{"compound": "InGa2Al2As5", "space_group": "I-4m2", "method": "HSE", "lowest optical phonon frequency at Γ (imaginary shown as negative) [cm^-1]": 55.35}
{"compound": "C54 TiGe2", "space_group": "Fddd", "system": "+2% biaxial strain in the (100) plane", "method": "HSE", "atomic volume [Å³ per atom]": 16, "lab value": "unstrained TiGe2 (Fddd): volume = 15.97 Å³/atom (diffraction)"}
{"compound": "Gd2Si2O7", "space_group": "C2/m", "system": "at 20 GPa", "method": "r²SCAN", "remark": "without LO-TO splitting", "ω_max(Γ) [cm^-1]": 1064}
{"compound": "Al3N2P", "space_group": "I-4m2", "method": "HSE", "heat of formation [eV atom⁻¹]": -1.0}
{"compound": "Be3HgTe4", "space_group": "P-43m", "system": "-1.5% biaxial strain in the (110) plane", "method": "DFT-LDA", "strain energy [meV atom⁻¹]": 3.880, "average in-plane normal stress (+ tensile, − compressive) [GPa]": -1.727}
{"compound": "MgScRu", "space_group": "P-62m", "method": "GGA-PBEsol", "lowest optical phonon frequency at Γ (imaginary shown as negative) [cm^-1]": 64.65, "ρph(300 K) in the ab plane [μΩ·cm]": 49.14, "c-axis electron-phonon resistivity at 300 K [μΩ·cm]": 28.70, "λe-ph": 0.367, "electronic mean free path at T = 300 K [nm]": 5.385}
{"compound": "SiSnGe2O8", "space_group": "Imm2", "method": "r²SCAN", "heat of formation [eV atom⁻¹]": -2.0}
{"compound": "TaNbCuAl3", "space_group": "R3m", "method": "GGA-PBEsol", "lowest optical phonon frequency at Γ (imaginary shown as negative) [cm^-1]": 122.7}